ordered Ba0.5Ca0.5SnO3 (#123) | HSE06@PBE | calculated E_gap 2.99 eV
C5GeSn6 (#156) | rev-vdW-DF2 | calculated density 6.486 g cm⁻³ | average nearest-neighbour interatomic distance 2.238 Å | length of lattice vector a 3.652 Å | length of lattice vector c 18.73 Å | mean first-shell distance at the Sn site 2.220 Å
Ta3S2 (Aem2), +1.5% biaxial strain in the (100) plane | GGA-PBE | length of lattice vector a 7.471 Å | lattice constant b 17.65 Å | length of lattice vector c 5.732 Å | calculated density 10.67 g cm⁻³ | average nearest-neighbour interatomic distance 2.500 Å | shortest S nearest-neighbour distance 2.442 Å; vs experiment: Ta3S2 (Aem2): a = 7.478, b = 17.222, c = 5.605 Å (diffraction, on the paper's own axes)
Al4Cu (#68), external pressure of 2.5 GPa | GGA-PBEsol | mean atomic volume 16.1 Å^3/atom
MnZnSe2 (P-3m1) | GGA-PBE | magnetic moment 1.24 μB per atom
BaSrMo2O6 (P4/mmm) | DFT-LDA | calculated E_gap 0.00 eV
L12 Ni3Pd | GGA-PBEsol | N(E) within ~0.2 eV of E_F 1.611 states/eV per atom | spin polarization around the Fermi energy -79.42 % | VRH shear modulus G 98.68 GPa | E_VRH 257.4 GPa | stiffness matrix element C11 303.1 GPa | stiffness matrix element C12 177.1 GPa
NbS8W3 (#8), -1% [010] uniaxial strain | r²SCAN+D3(BJ) | mean atomic volume 18.0 Å^3/atom
InAlPSb (R3m), +2% biaxial strain in the (0001) plane, other dimensions held | r²SCAN+D3(BJ) | energy relative to the unstrained structure 9.781 meV per atom | half-trace of the in-plane stress tensor (compression negative) 2.821 GPa
HfNiSi4Ti2 (#6), -1.5% [001] uniaxial strain | LAK | N(E) within ~0.2 eV of E_F 0.428 states/eV per atom
hafnium disilicide (#225) | SCAN | N(E) within ~0.2 eV of E_F 0.778 states/eV per atom | ⟨v_F⟩ 5.256 10⁵ m/s
ordered SrHf0.5Ti0.5O3 (#87), biaxially strained by +2.4% in the (110) plane | PET-MAD-S 1.6 (machine-learned potential) | mean atomic volume 13.2 Å^3/atom
rubidium tin tribromide (#221), external pressure of 2 GPa | DFT-LDA (remark: doubtful) | VRH shear modulus G 10.74 GPa | E_VRH 29.18 GPa | stiffness matrix element C11 82.83 GPa | stiffness matrix element C12 10.30 GPa | stiffness matrix element C44 3.20 GPa | Poisson's ratio (Hill) 0.359
ordered Hf0.5Ti0.5N (#187) | SevenNet-0 (machine-learned potential) (remark: without LO-TO splitting) | highest Γ-point phonon frequency 643 cm⁻¹
scandium trichloride (#148), biaxially strained by +4.5% in the (0001) plane | PBE+D3(BJ) | length of lattice vector a 6.637 Å | calculated density 2.261 g cm⁻³ | average nearest-neighbour interatomic distance 2.515 Å | shortest Sc nearest-neighbour distance 2.515 Å | longest center-to-vertex distance in the Sc coordination polyhedron 2.518 Å; vs experiment: unstrained ScCl3 (R-3): density 2.4 g/cm³ (298 K); unstrained ScCl3 (α-TiCl3 type, R-3): a = 6.38, c = 17.78 Å (X-ray diffraction)
rutile-type calcium dichloride | GW (G0W0 from LDA) | calculated direct band gap 8.136 eV; vs experiment: CaCl2 (Pnnm): band gap 10.5 eV (single crystal, XPS and quantum yield)
elemental ruthenium (#225) | r²SCAN+rVV10 | mean atomic volume 13.5 Å^3/atom; vs experiment: Ru (P63/mmc): volume 13.55 Å³/atom (diffraction)
HfSnGe4Si2O16 (C2/m), +4.5% shear strain between [001] and [010] | mBJ | hole effective mass (harmonic mean over directions) 1.792 m0
CdZn3S4 (P3m1), +2.4% uniaxial strain along [0001] | MACE-MPA-0 (machine-learned potential) | mean atomic volume 21.9 Å^3/atom
Ga2NiPt4Re (#166) | GGA-PBEsol | N(E) within ~0.2 eV of E_F 0.928 states/eV per atom | spin polarization around the Fermi energy 1.98 %
ordered Hf0.5Ti0.5GeSi (#5), -0.8% [001] uniaxial strain | r²SCAN | calculated E_gap 0.00 eV
tetragonal thallium monoselenide | GGA-PBE | VRH shear modulus G 9.00 GPa | E_VRH 23.64 GPa | stiffness matrix element C11 31.55 GPa | stiffness matrix element C12 14.65 GPa | stiffness matrix element C13 11.18 GPa
AlInO5Zn2 (#194) | GGA-PBEsol | θ_D from the mean sound velocity 464.6 K
beta-gallium sesquioxide (#12), biaxially strained by +4.5% in the (001) plane | MACE-MPA-0+D3(BJ) (machine-learned potential) | energy relative to the unstrained structure 41.59 meV per atom | half-trace of the in-plane stress tensor (compression negative) 13.11 GPa
CdCl2-type nickelous chloride | rev-vdW-DF2 | calculated E_gap 0.82 eV; vs experiment: band gap 4.7 eV
ordered Sn0.5Si0.5O2 (#4), uniaxial [100] strain of +3.6%, laterally clamped | GGA-PBEsol | calculated E_gap 2.38 eV
HfMoN2 (#174) | WC | N(E) within ~0.4 eV of E_F 0.192 states/eV per atom
ordered Na0.5Li0.5S (#194), biaxially strained by +2.25% in the (0001) plane | SevenNet-l3i5+D3(BJ) (machine-learned potential) | energy relative to the unstrained structure 4.258 meV per atom | half-trace of the in-plane stress tensor (compression negative) 1.595 GPa
VSe2, sheet | GGA-PBEsol | maximum site-projected spin moment 0.854 μ_B
BiSbTe3 (R3m) | r²SCAN+D3(BJ) | VRH shear modulus G 19.86 GPa | E_VRH 49.01 GPa | stiffness matrix element C11 73.83 GPa | stiffness matrix element C12 18.61 GPa | stiffness matrix element C13 19.06 GPa
Al2PCl2Br (P2/m), +3% shear strain between [001] and [010] | PBE+D3(BJ) (remark: doubtful: the cell may not be fully relaxed) | shearing stress (τ) 0.261 GPa
HfTiSe6, sheet, on the lattice of HfTiS6 | GGA-PBEsol | calculated E_gap 0.00 eV